Calculated properties

We ran MACE-MPA-0 (machine-learned potential) on EuPb3 (P4/mmm) (+3.6% shear strain between [110] and [001]) and found that its strain energy E<sub>s</sub> is 2.714 meV atom⁻¹ and its shear stress is 0.790 GPa.
We ran GGA-PBE on La2NiAlO6 (R-3) and found that its E<sub>f</sub> is -2.70 eV per atom.
We ran DFT-LDA on CsPbBr2Cl (P4/mmm) (-1% biaxial strain in the (110) plane) and found that its calculated band gap E<sub>g</sub> is 1.10 eV. When unstrained CsPbBr2Cl (alloy, Pnma) is measured, the band gap is 2.59 eV.
When spinel CdCr<sub>2</sub>Se<sub>4</sub> (Fd-3m, No. 227) (+2% uniaxial strain along [111]) is calculated with GGA-PBE, the a-axis lattice constant is 10.90 Å, the density is 5.464 g cm⁻³, the average nearest-neighbor distance is 2.575 Å, the shortest Se–X distance (X in the first shell) is 2.556 Å, the d<sub>max</sub> from Se to its first coordination shell is 2.668 Å and the average transverse strain is -0.560 %. As measured, unstrained CdCr2Se4 (spinel, Fd-3m) has a = 10.721 Å and a density of 5.675 g/cm³ (298 K).
We ran r2SCAN meta-GGA on Pb3ZrNb2O9 (P4/mmm) (-2% biaxial strain in the (001) plane) and found that its a-axis lattice constant is 4.008 Å, its length of lattice vector c is 12.47 Å, its density is 8.643 g cm⁻³, its average nearest-neighbor distance is 2.180 Å, its shortest Zr–X distance (X in the first shell) is 2.004 Å and its d<sub>max</sub> from Zr to its first coordination shell is 2.137 Å.
When AuNiPdSn (P3m1, No. 156) (-3% biaxial strain in the (11-20) plane, other dimensions held) is calculated with GGA-PBEsol, the DOS within ~0.2 eV of E<sub>F</sub> is 0.471 states/eV per atom and the ⟨σ<sub>∥</sub>⟩ (tension positive) is -9.781 GPa.
When thiospinel CuIr<sub>2</sub>S<sub>4</sub> (-3% biaxial strain in the (001) plane) is calculated with GGA-PBE, the V/N is 16.9 Å³ per atom. In experiments on unstrained CuIr2S4 (Fd-3m), the volume is 17.05 Å³/atom (295 K, diffraction).
We ran PBE0 on SnSiO<sub>4</sub> (F-43m, No. 216) (on the lattice of TiSiO4) and found that its calculated minimum direct band gap is 6.416 eV.
When cubic InP (F-43m, No. 216) is calculated with GGA-PBEsol, the shear modulus (VRH average) is 32.35 GPa, the VRH Young's modulus is 83.56 GPa, the elastic stiffness constant C<sub>11</sub> is 94.60 GPa, the elastic stiffness constant C<sub>12</sub> is 52.84 GPa and the elastic stiffness constant C<sub>44</sub> is 43.39 GPa. In experiments on it, the shear modulus is 36.5 GPa (zincblende, isotropic polycrystal average), the Young's modulus is 86 GPa, the C11 is 102.8 GPa (sphalerite), the C12 is 56.1 GPa and the C44 is 44.2 GPa (zinc blende, 300 K).
When BaSrZrSnO6 (F-43m) (-1% biaxial strain in the (001) plane) is calculated with rigid-ion Morse (force field), the strain energy E<sub>s</sub> is 3.279 meV atom⁻¹ and the ⟨σ<sub>∥</sub>⟩ (tension positive) is -3.797 GPa.
When In<sub>2</sub>Si<sub>2</sub>O<sub>7</sub> (C2/m, No. 12) (+1.2% uniaxial strain along [100]) is calculated with GGA-PBEsol, the a-axis lattice constant is 6.713 Å, the b is 8.632 Å, the length of lattice vector c is 4.712 Å, the density is 4.961 g cm⁻³, the average nearest-neighbor distance is 1.725 Å and the shortest Si–X distance (X in the first shell) is 1.624 Å. Measurements on In2Si2O7 (C2/m) find a = 6.626, b = 8.604, c = 4.707 Å (single crystal, 300 K, single-crystal X-ray diffraction, on the paper's own axes). Measurements on unstrained In2Si2O7 (C2/m) find a density of 5112 kg/m³.
We ran SevenNet-l3i5 (machine-learned potential) on MnCoPd<sub>3</sub>Cu<sub>3</sub> (Pmm2, No. 25) and found that its lowest Γ-point phonon frequency excluding acoustic modes (imaginary reported as negative) is 79.81 cm-1.
We ran rev-vdW-DF2 on HfSnS<sub>4</sub> (P3m1, No. 156) (+0.75% shear strain between [1-100] and [11-20]) and found that its calculated minimum direct band gap is 1.652 eV.
When Y<sub>2</sub>SiWO<sub>8</sub> (I-4, No. 82) (+1.5% uniaxial strain along [001]) is calculated with GGA-PBEsol, the strain energy E<sub>s</sub> is 1.454 meV atom⁻¹ and the σ (uniaxial, tension positive) is 2.881 GPa.
We ran r2SCAN meta-GGA on Pb<sub>2</sub>MgH<sub>6</sub> (I4/mmm, No. 139) and found that its E<sub>f</sub> is 0.29 eV per atom.
When Be<sub>2</sub>MgZn<sub>2</sub>O<sub>5</sub> (Cm, No. 8) (-3% biaxial strain in the (001) plane) is calculated with GGA-PBEsol, the strain energy E<sub>s</sub> is 11.06 meV atom⁻¹ and the ⟨σ<sub>∥</sub>⟩ (tension positive) is -6.253 GPa.
We ran B3LYP on NaMnO<sub>2</sub> (P-1, No. 2) (-3% biaxial strain in the (001) plane) and found that its magnetic moment per atom is 0.00 μB/atom.
When SrCaF<sub>4</sub> (P4/mmm, No. 123) is calculated with DFT-LDA, the V/N is 13.9 Å³ per atom.
We ran vdW-DF-C09 on TiW<sub>2</sub>NbCo<sub>8</sub> (P3m1, No. 156) (remark: doubtful) and found that its magnetic moment per atom is 0.00 μB/atom.
When MgRe<sub>4</sub>O<sub>8</sub> (R-3m, No. 166) is calculated with SevenNet-l3i5 (machine-learned potential) (remark: doubtful: it relaxed to a cell whose proportions differ from the given one's by over 8%), the elastic stiffness constant C<sub>44</sub> is 62.20 GPa, the ν (Hill average) is 0.323, the longitudinal wave speed c<sub>L</sub> in a polycrystal is 4.831 km/s, the polycrystalline transverse sound velocity is 2.472 km/s and the Debye temperature from elastic wave velocities is 372.5 K.
When PtSnO<sub>2</sub> (R-3m, No. 166) is calculated with GGA-PBEsol, the DOS within ~0.2 eV of E<sub>F</sub> is 0.397 states/eV per atom, the mean Fermi speed is 4.844 10⁵ m/s, the orientationally averaged unscreened plasma frequency is 4.490 eV, the Drude plasma frequency for light polarized in the basal plane is 5.195 eV, the free-carrier plasma energy in the c direction is 2.549 eV and the product of resistivity and electron mean free path, averaged over directions is 13.94 10⁻¹⁶ Ω m².
We ran GGA-PBE on NbInS2 (P-6m2) and found that its DOS within ~0.2 eV of E<sub>F</sub> is 0.365 states/eV per atom.
When BeHgF<sub>3</sub> (Pm-3m, No. 221) is calculated with GGA-PBEsol, the E<sub>f</sub> is -1.91 eV per atom.
We ran GGA-PBEsol on NaNO2 (Imm2) and found that its V/N is 13.3 Å³ per atom. Experiment gives NaNO2 (Imm2) a volume of 13.00 Å³/atom (30 K, diffraction).
When ScYAl<sub>2</sub>O<sub>6</sub> (R32, No. 155) (at 6 GPa) is calculated with GGA-PBEsol, the a-axis lattice constant is 5.151 Å, the length of lattice vector c is 12.38 Å, the density is 4.971 g cm⁻³, the average nearest-neighbor distance is 1.914 Å, the shortest Al–X distance (X in the first shell) is 1.850 Å and the d<sub>max</sub> from Al to its first coordination shell is 1.886 Å.
We ran r2SCAN meta-GGA on WMo<sub>3</sub>N<sub>4</sub> (C2/m, No. 12) (-1.2% biaxial strain in the (100) plane) and found that its d<sub>max</sub> from Mo to its first coordination shell is 2.203 Å and its strain perpendicular to the (100) plane is 0.750 %.
We ran GGA-PBE on KScSn<sub>2</sub>O<sub>6</sub> (Pmm2, No. 25) (-1.5% biaxial strain in the (010) plane) and found that its strain energy E<sub>s</sub> is 4.273 meV atom⁻¹ and its ⟨σ<sub>∥</sub>⟩ (tension positive) is -3.045 GPa.
When Se (P3121) is calculated with PBE+D3, the shear modulus (VRH average) is 13.82 GPa, the VRH Young's modulus is 33.54 GPa, the elastic stiffness constant C<sub>11</sub> is 23.25 GPa, the elastic stiffness constant C<sub>12</sub> is 6.46 GPa and the elastic stiffness constant C<sub>13</sub> is 18.14 GPa. Measurements on it find a shear modulus of 9.2 GPa (hexagonal, 300 K, Voigt-Reuss-Hill average of measured single-crystal constants), a Young's modulus of 24 GPa, a C11 of 18.6 GPa (trigonal, single crystal, 298 K), a C12 of 7.1 GPa (hexagonal, single crystal, 300 K) and a C13 of 25.2 GPa (trigonal, single crystal, 298 K).
When HfMoSi (Ima2, No. 46) is calculated with LAK (remark: doubtful: it includes the strain energy of another functional's geometry), the E<sub>f</sub> is -0.52 eV per atom.
When a nanosheet of NbMoS<sub>3</sub>Se (+0.75% uniaxial strain along a shortest lattice vector) is calculated with GGA-PBE, the in-plane transverse strain is -0.198 %.
We ran GGA-PBEsol on SrHfO<sub>3</sub> (P4mm, No. 99) and found that its a-axis lattice constant is 4.110 Å, its length of lattice vector c is 4.133 Å, its density is 7.470 g cm⁻³ and its average nearest-neighbor distance is 2.181 Å. When SrHfO3 (orthorhombic perovskite, Pnma) is measured, the density is 7.6 g/cm³.
When BaSrNBr (R3m) (+2.4% uniaxial strain along [0001], other dimensions held) is calculated with HSE06@PBE, the calculated band gap E<sub>g</sub> is 2.68 eV.